Calculated properties

Within r2SCAN+rVV10, layered monoclinic germanium disulphide is found to have a volume of 25.8 Å³/atom. Experimentally, it has a volume of 25.78 Å³/atom (diffraction).
Within r2SCAN+U, Cu2GaO5B in #14 is found to have a shear modulus of 67 GPa and a Young's modulus of 177 GPa.
Within r2SCANh, of the electrons alone, at long wavelengths, Ti4Ca3BaO12 in #123 is found to have a birefringence of 0.004 and a refractive index of 2.293.
Within r2SCANh, alpha-gallium sesquioxide is found to have a calculated least direct gap of 4.83 eV, a calculated band gap with spin-orbit coupling of 4.57 eV, a density of 6.52 g/cm³ and an energy above competing phases of 18 meV/atom. When Ga2O3 (R-3c) is measured, the smallest direct gap is 5.3 eV (α (corundum)), the band gap is 5.1 eV (α, corundum) and the density is 6.4666 g/cm³ (α, corundum).
Within DFT (r2SCAN), ordered PtIn0.5Ga0.5 in #11 is found to have a shear modulus of 40 GPa and a Young's modulus of 110 GPa.
Within Meep, on r2SCAN, ZrScN in #187 is found to have a wire-grid extinction ratio at 248 nm of 23.1 dB and a wire-grid transmittance at 248 nm of 46 %.
Within DFT-PBEsol, FeSi-type SnRh is found to have an energy of formation of -0.49 eV/atom.
Within r2SCAN+rVV10, HP-SnPdLa is found to have a bulk modulus of 92 GPa.
double perovskite InBa2SbO6 was studied in hybrid DFT (HSE06), where its volume equals 14.2 Å³/atom.
the CrB-type vanadium monoboride(131) surface was studied in DFT (r2SCAN), where its work function equals 3.79 eV.
cubic perovskite barium metatitanate was studied in r2SCAN0, where its energy of formation equals -3.45 eV/atom. In the lab, BaTiO3 (P4mm) shows a formation enthalpy of -1660 kJ/mol (298 K, Barin's thermochemical tables).
Within r2SCAN+rVV10, Bi4O4Se3 in #8 is found to have a density of 8.81 g/cm³ and a cohesive energy of 3.66 eV/atom.
Within DFT (r2SCAN), Al2CuMn in #139 is found to have an energy of formation of -0.22 eV/atom.
Within perturbation theory (r2SCAN), Cd3ZnSe4 in P-43m is found to have an electronic permittivity, as AMSET was given it of 6.5.
Within Boltzmann equation in r2SCAN+rVV10, with Hg's mass set to 24.3, ZnHgMg2S4 in #121 (temperature: 300, mass of: Hg, mass: 24.3) is found to have a mean lattice thermal conductivity at 300 K by the Boltzmann equation in r2SCAN, with one element's mass changed of 7.65 W/(m K), a lattice thermal conductivity in its best direction at 300 K by the Boltzmann equation in r2SCAN, with one element's mass changed of 8.02 W/(m K), a lattice thermal conductivity in its worst direction at 300 K by the Boltzmann equation in r2SCAN, with one element's mass changed of 6.91 W/(m K), a ratio of the best direction's lattice thermal conductivity to the worst's at 300 K by the Boltzmann equation in r2SCAN, with one element's mass changed of 1.16, a mean lattice thermal conductivity with one isotope of each element at 300 K by the Boltzmann equation in r2SCAN, with one element's mass changed of 7.78 W/(m K) and a mean width of the phonons, as a share of their frequency, at 300 K by the Boltzmann equation in r2SCAN, with one element's mass changed of 1.73 %.
MoO(PO4) in P4/n was studied in r2SCAN+rVV10, where its volume equals 11.4 Å³/atom. Experiment gives MoO(PO4) (Cc) a volume of 12.23 Å³/atom (300 K, diffraction).
Sc2TeSe2 in Immm was studied in r2SCAN+rVV10, where its shear modulus equals 32 GPa and its Young's modulus equals 79 GPa.
Within DFT (r2SCAN), the LaRbS2(0001) surface in #166 is found to have a surface energy of 0.47 J/m2.
Within hybrid DFT (HSE06), AgMgGaSe3 in Cm is found to have a least vertical distance from the electrons' band to the next, near its edge, in HSE06, up to 5 eV of 1.98 eV.
InZnAg3 in #198 was studied in DFT-PBEsol, where its volume equals 17.2 Å³/atom.
Within r2SCAN+rVV10, the Al5Ta(20-21) surface in #182 is found to have a surface energy of 1.71 J/m2.
the Ru3Co4(103) surface in #139 was studied in DFT (r2SCAN), where its surface energy equals 2.50 J/m2.
Within DFT (r2SCAN), Bi2Pd2Sr in #11 is found to have a density of 9.34 g/cm³, an energy above competing phases of -21 meV/atom, a cohesive energy of 3.55 eV/atom and a states at Fermi level of 0.42 per eV per atom.
V4Al2O9 in #165 was studied in r2SCAN with independent particles and HSE06's gap, where absorption reaches 1 per μm (remark: by direct transitions alone, 0.05 eV above the indirect gap), where its photon energy at which absorption reaches 1 per μm equals 2.23 eV.
ZnCd2MgTe4 in #82 was studied in hybrid DFT (HSE06), where its calculated band gap equals 2.14 eV.
Within derived from AMSET without the carriers' screening of phonons (r2SCAN's bands fitted to HSE06's, with spin-orbit coupling), and from the phonons' Boltzmann equation (r2SCAN), chalcopyrite silver gallium ditelluride is found to have a peak figure of merit with holes at 600 K for the lattice scaled from 300 K of 0.781.
Within DFT (r2SCAN), Al2MgGeN4 in #31 is found to have a density of 3.89 g/cm³, an energy above competing phases of 5 meV/atom and a cohesive energy of 5.17 eV/atom.
Within DFT (r2SCAN), AlCo3Lu2 in #166 is found to have a volume of 15.7 Å³/atom.
the InPtLa(11-20) surface in #189 was studied in DFT (r2SCAN), where its surface energy equals 1.07 J/m2.
silicon monotelluride in #36 was studied in r2SCAN+D4, where its shear modulus equals 17 GPa and its Young's modulus equals 43 GPa.
Within r2SCANh, AgGaTeS in Cc is found to have an electronic permittivity of 7.34, a lowest optical vibration at Γ of 34 cm⁻¹ and a highest vibration at Γ, with the longitudinal shift of 366 cm⁻¹.
Within DFT (r2SCAN), Sc6SeS5 in #12 is found to have a volume of 18.1 Å³/atom.